Simulation summary

With PBE+SOC, we obtain for CuSn4 (Ccce) (-3% uniaxial strain along [010]) a computed energy band gap of 0.00 eV.
Calculations on TaNbW2O8 (Cmm2) (-2% biaxial strain in the (010) plane) with DFT-r2SCAN yield an atomic volume of 11.2 Å3/atom.
Calculations on ordered Ga0.5Al0.5N (P3m1) with DFT-PBEsol (remark: without LO-TO splitting) yield a top zone-centre optical mode of 700 cm-1.
With PET-MAD-S 1.6 (machine-learned potential), we obtain for InGa3Al2N6 (P3m1) (-2.4% biaxial strain in the (0001) plane) an atomic volume of 11.3 Å3/atom.
With HSE06@PBE, we obtain for HfZrO4 (I41/a) a computed E_g (direct) of 6.328 eV.
With DFT-r2SCAN, we obtain for SnGe2SiO8 (Pmmn) a CBM effective mass of 0.28 m₀.
With DFT-PBEsol, we obtain for Ga3NPAs (P3m1) (on the lattice of Al3NPAs) an average nearest-neighbor distance of 2.168 Å and an average distance from the Ga site to its first coordination shell of 2.247 Å.
Calculations on BaSrHf2O6 (P4/mmm) (+1% biaxial strain in the (110) plane) with DFT-PBEsol yield a unit-cell parameter a of 4.132 Å, a length of lattice vector c of 8.332 Å, a mass per unit volume of 7.915 g/cm3, an average nearest-neighbor distance of 2.233 Å, a shortest Hf–neighbor distance in the first coordination shell of 2.054 Å and a maximum first-shell Hf–neighbour separation r_max of 2.112 Å.
With DFT-PBE, we obtain for Si2GeP4 (P21/m) an atomic volume of 22.5 Å3/atom.
Calculations on In4SSeTe4 (C2/m) (at 4 GPa) with PBE+D3(BJ) yield an average DOS within approximately ±0.2 eV of the Fermi level of 0.353 states/eV per atom.
With MACE-MPA-0 (machine-learned potential), we obtain for Sn2ZrTiO6 (R3m) an E_f of -2.49 eV atom⁻¹.
Calculations on CuInClBr (Amm2) with optB88-vdW yield an average v_F of 2.471 10⁵ m/s.
With DFT (LDA), we obtain for Ga3AlPAs3 (Amm2) (-0.8% uniaxial strain along [010]) an atomic volume of 21.5 Å3/atom.
With DFT (LDA), we obtain for ZrTaNbN3 (C2/m) (remark: doubtful: it includes the strain energy of another functional's geometry) an energy relative to the ordered Imm2 structure of -4.622 meV per atom.
With PBE+D2, we obtain for TiSiC2 (P3m1) (+1.5% biaxial strain in the (0001) plane) a hole eff. mass (directional harmonic avg.) of 0.381 m₀, an E(ε) − E(0) of 5.464 meV per atom and a mean in-plane stress σ_∥ (positive = tensile) of 5.040 GPa.
Calculations on CuCdGaO3 (P3m1) with r2SCAN+D4 (remark: doubtful: the average over energy may be far from the value at the Fermi level itself, and can even change the other way) yield an average DOS within approximately ±0.2 eV of the Fermi level of 0.610 states/eV per atom.
With DFT-PBE, we obtain for ordered Fe2Sb0.5As0.5 (P4mm) a net magnetization of 1.18 μ_B/atom.
Calculations on K2SeBr6 (Fm-3m) (-0.5% uniaxial strain along [110]) with DFT-r2SCAN yield an atomic volume of 32.0 Å3/atom. Experimentally, unstrained K2SeBr6 (Fm-3m) has a volume of 30.91 Å³/atom (diffraction).
With DFT (LDA), we obtain for GaAl3As3P (R3m) a computed energy band gap of 1.24 eV.
Calculations on ZrTiCo2Bi2 (P-4m2) with PET-OMat-S+D3(BJ) (machine-learned potential) yield an incompressibility of 132 GPa.
Calculations on PbSi5N8 (R-3m) (+4.5% biaxial strain in the (0001) plane) with DFT-r2SCAN (remark: without LO-TO splitting) yield a top zone-centre optical mode of 802 cm-1.
With PBE+U, we obtain for FeVCrO4 (Imma) a largest atomic spin magnetic moment of 3.720 μ_B.
With DFT (LDA), we obtain for Sn3GeO4 (Cm) an atomic volume of 15.7 Å3/atom.
With DFT-PBEsol, we obtain for LuOs3B2 (P6/mmm) (+1.6% biaxial strain in the (10-10) plane, other dimensions held) a computed energy band gap of 0.00 eV. When unstrained LuOs3B2 (CaCu5 type, P6/mmm) is measured, the band gap is 0 eV (a metal, no gap).